{"compound": "Cs2Rb2HgBi2", "space_group": "R-3m", "method": "DFT-PBEsol", "calculated band gap [eV]": 0.39}
{"compound": "orthorhombic Sr₅Tl₃", "space_group": "No. 69", "system": "neutral vacancy on the Sr sublattice (site 1 of 3), 32-atom cell, Tl-rich", "method": "AM05", "remark": "doubtful: it includes the strain energy of another functional's geometry", "energy of formation [eV]": 1.14}
{"compound": "monoclinic Sc₂Ni₂Si(010)", "space_group": "No. 15", "system": "7.5 Å film", "method": "DFT-r2SCAN", "specific surface energy [J/m2]": 1.79}
{"compound": "monoclinic ordered In₁.₅Ga₀.₅SbBi", "space_group": "No. 5", "method": "DFT-PBEsol", "volume per atom [A^3/atom]": 34.3}
{"compound": "orthorhombic Hf₂WTiO₈(100)", "space_group": "No. 44", "system": "10.0 Å film", "method": "DFT-HSE06", "remark": "doubtful", "calculated band gap [eV]": 0.95}
{"compound": "tetragonal silicon carbide (SiC)", "space_group": "No. 136", "measured": "SiC (3C, F-43m): formation enthalpy -62.7 kJ/mol (298 K)", "method": "RPA@r2SCAN", "ΔE_f [eV/atom]": -0.25}
{"compound": "L12 TaRh₃(111)", "system": "17.8 Å film", "method": "optB88-vdW", "work function [eV]": 5.28}
{"compound": "Ga3AlIn2Sb3As3", "space_group": "P1", "method": "DFT-HSE06", "calculated band gap [eV]": 0.47}
{"compound": "tetragonal Ca₃SnSe₄(110)", "space_group": "No. 123", "system": "8.8 Å film", "method": "SCAN+rVV10", "calculated smallest direct gap [eV]": 1.056}
{"compound": "monoclinic rubidium carbodiimide (Rb₂CN₂)", "space_group": "No. 12", "system": "Al dopant on a C site, 1 in 7", "method": "DFT-HSE06", "calculated widest gap in the density of states around E_F [eV]": 1.797, "calculated occupied-unoccupied gap [eV]": 1.185, "net spin magnetic moment per cell [μ_B]": 1, "maximum local spin moment [μ_B]": 0.414}
{"compound": "Ga3AlAs4", "space_group": "P3m1", "system": "neutral Al-on-Ga antisite (site 3 of 6), 48-atom cell, from the pure elements", "method": "DFT (LDA)", "remark": "doubtful: it includes the strain energy of another functional's geometry", "energy of formation [eV]": -0.36}
{"compound": "bridgmanite (MgSiO3)", "space_group": "Pnma", "system": "Ge substituting for Mg, 1 in 8", "method": "DFT-PBEsol", "energy of substitution [eV]": 5.22}
{"compound": "cubic CrIrAl₂(110)", "space_group": "No. 225", "system": "4.2 Å film", "method": "DFT-HSE06", "calculated band gap [eV]": 0.00}
{"compound": "anti-CdI2-type dititanium oxide", "space_group": "No. 164", "system": "As dopant on a Ti site, 1 in 18", "method": "DFT-HSE06", "DOS within ~0.4 eV of E_F [states/eV per atom]": 0.301}
{"compound": "In5AlP4As2", "space_group": "P-4m2", "system": "Ga substituting for In (next to 4 As), 1 in 20", "method": "DD-RSH-CAM", "calculated widest gap in the density of states around E_F [eV]": 1.256, "calculated occupied-unoccupied gap [eV]": 1.256}
{"compound": "tetragonal Pt₂Ni₃(110)", "space_group": "No. 139", "system": "3.8 Å film", "method": "DFT-HSE06", "remark": "doubtful: the cells may be in different spin or electronic states, so their differences needn't come from the stated change", "DOS within ~0.2 eV of E_F [states/eV per atom]": 0.332, "degree of spin polarisation around E_F [%]": -36.01, "maximum local spin moment [μ_B]": 1.313}
{"compound": "Sc5Ti3N8", "space_group": "R-3m", "system": "Ta substituting for Sc (site 3 of 3), 1 in 10", "method": "DFT-r2SCAN", "a [Å]": 6.185, "c-axis lattice parameter [Å]": 15.19, "doped-site bond distance d_avg, averaged over the 6 nearest neighbours [Å]": 2.180, "change in average atomic volume [%]": -0.481}
{"compound": "tetragonal PdCu₂In", "space_group": "No. 123", "system": "Co dopant on a Cu site, 1 in 16", "method": "DFT-PBEsol", "energy of substitution [eV]": 0.51}
{"compound": "tetragonal Co₃Pt₄Cu(110)", "space_group": "No. 123", "system": "3.8 Å film", "method": "DFT-HSE06", "remark": "doubtful: it includes the strain energy of another functional's geometry", "specific surface energy [J/m2]": 1.91}
{"compound": "TlSe-type In₀.₅Ga₀.₅Te", "space_group": "No. 140", "system": "Ta dopant on an In site, 1 in 8", "method": "DFT-PBEsol", "remark": "doubtful: the moment doesn't fit the electron count, so bands are partly filled on this k-mesh", "net spin magnetic moment per cell [μ_B]": 0.936, "maximum local spin moment [μ_B]": 0.450}
{"compound": "PtSeTe", "space_group": "P3m1", "system": "Fe substituting for Pt (site 2 of 4), 25% Fe", "method": "PBEsol+DMFT", "maximum long-time d-shell magnetic moment in the paramagnetic phase [μ_B]": 2.599, "largest instantaneous d-electron local moment [μ_B]": 2.838}
{"compound": "Ir2Cu3Al5", "space_group": "C2/m", "system": "neutral Al vacancy (next to 5 Al, 4 Cu and 2 Ir), 30-atom cell, from the pure elements", "method": "SevenNet-0 (machine-learned potential)", "energy of formation [eV]": 1.71}
{"compound": "orthorhombic CaPbMoO₅", "space_group": "No. 44", "method": "vdW-DF-C09", "mixing enthalpy with respect to I4mm Pb₂MoO₅ and I4mm Ca₂MoO₅ [meV per atom]": 2.332}
{"compound": "rhombohedral MgLaPt₄Al₂", "space_group": "No. 166", "system": "neutral La antisite on the Mg site, 32-atom cell", "method": "optB88-vdW", "DOS within ~0.4 eV of E_F [states/eV per atom]": 0.413}
{"compound": "monoclinic ordered Cd₀.₄Hg₀.₂Zn₀.₄S", "space_group": "No. 8", "method": "DFT-PBEsol", "ΔE_f [eV/atom]": -0.62}
{"compound": "rhombohedral silver aluminium selenide (AgAlSe₂)", "space_group": "No. 166", "measured": "AgAlSe2 (I-42d): volume 23.83 Å³/atom (diffraction)", "method": "PET-MAD-S 1.6 (machine-learned potential)", "volume per atom [A^3/atom]": 23.2}
{"compound": "InAl2Ga2BP6", "space_group": "Cm", "method": "r2SCAN-L", "hole effective mass m_h* harmonically averaged over directions [m0]": 0.294}
{"compound": "monoclinic NbCrTe₅(010)", "space_group": "No. 11", "system": "7.6 Å film", "method": "DFT-PBEsol", "specific surface energy [J/m2]": 0.70}
{"compound": "Y3Si", "space_group": "Pnma", "system": "(010) surface, 13.6 Å film", "method": "HSE12s", "work function [eV]": 3.06}
{"compound": "tetragonal HfTiGe", "space_group": "No. 129", "system": "neutral O interstitial, 24-atom cell", "method": "DFT-PBEsol", "DOS within ~0.4 eV of E_F [states/eV per atom]": 0.651}
{"compound": "monoclinic V₂Pd₅(001)", "space_group": "No. 15", "system": "10.4 Å film", "method": "DFT-HSE06", "DOS within ~0.2 eV of E_F [states/eV per atom]": 0.358, "degree of spin polarisation around E_F [%]": 2.22, "maximum local spin moment [μ_B]": 1.997}
{"compound": "hexagonal hafnium diboride", "system": "W dopant on a Hf site, 1 in 8", "method": "rev-vdW-DF2", "DOS within ~0.4 eV of E_F [states/eV per atom]": 0.162}